formula & symmetry & system & theory & remark & result & measured \\
\hline
GeSi2N4 & Pm & +0.75% biaxial strain in the (100) plane & GGA-PBE & - & longest distance from Ge to its first shell of neighbours 1.871 Å; strain normal to the (100) plane -0.567 % & - \\
InAlN$_2$ & P3m1 & +3% uniaxial strain along [0001] & MACE-MPA-0 (machine-learned potential) & - & volume 13 Å³ per atom & - \\
inverse perovskite strontium lithium hydride & Pm-3m & - & LDA & - & volume 10 Å³ per atom & - \\
AuInS$_2$ & P3m1 & - & GGA-PBE & - & density of states within about 0.2 eV of the Fermi level 0.196 states/eV per atom; shear modulus (Hill average) 7.26 GPa; Young's modulus (Hill average) 19.98 GPa; elastic constant C11 85.08 GPa; elastic constant C12 71.13 GPa; elastic constant C13 7.15 GPa & - \\
CuPt-ordered GaAlAs$_2$ & - & -3% uniaxial strain along [1-100] & PET-OMat-S (machine-learned potential) & - & volume 23 Å³ per atom & - \\
LiV2O4 & Fd-3m & started as Fd-3m & GGA-PBE & - & density of states within about 0.4 eV of the Fermi level 0.633 states/eV per atom; spin polarisation near the Fermi level 75.30 %; largest spin moment on one atom 1.318 μB; energy relative to the P21/m structure -48.72 meV/atom & - \\
Ti4Cu5Ni & P4/mmm & - & GGA-PBEsol & doubtful & largest spin moment on one atom 0.505 μB & - \\
Bi$_4$Nb$_2$Te$_5$Se & P3m1 & - & PBE+D3(BJ) & - & density 8.957 g/cm³; mean distance to the nearest neighbour 2.963 Å; lattice constant a 3.648 Å; lattice constant c 27.96 Å; mean distance from the Nb site to its first shell of neighbours 2.796 Å & - \\
CoVO4 & Cmmm & - & GGA-PBE & doubtful: it includes the strain energy of another functional's geometry & formation energy -1.7 eV per atom & - \\
ZrTiO4 & Pc & +0.75% uniaxial strain along [100] & GGA-PBE & doubtful & mean electron effective mass 1.83 electron masses & - \\
W$_2$Sn$_2$SeTe$_7$ & P3m1 & - & rev-vdW-DF2 & - & volume 27 Å³ per atom & - \\
matlockite-type SrFCl & P4/nmm & +1.2% biaxial strain in the (001) plane & GGA-PBEsol & - & volume 20 Å³ per atom & unstrained SrFCl (P4/nmm): volume = 19.74 Å³/atom (diffraction) \\
GaAlN2 & P3m1 & - & LDA & - & bulk modulus 202 GPa & - \\
Li$_2$Mn$_2$PAs & P4mm & - & GGA-PBE & - & volume 16 Å³ per atom & - \\
Ni2AlFe & P4/mmm & on the lattice of Ni2MnFe & GGA-PBE & - & net magnetic moment 0.8 μB per atom & - \\
ScVAlC & P-6m2 & - & PET-OMat-S (machine-learned potential) & - & volume 14 Å³ per atom & - \\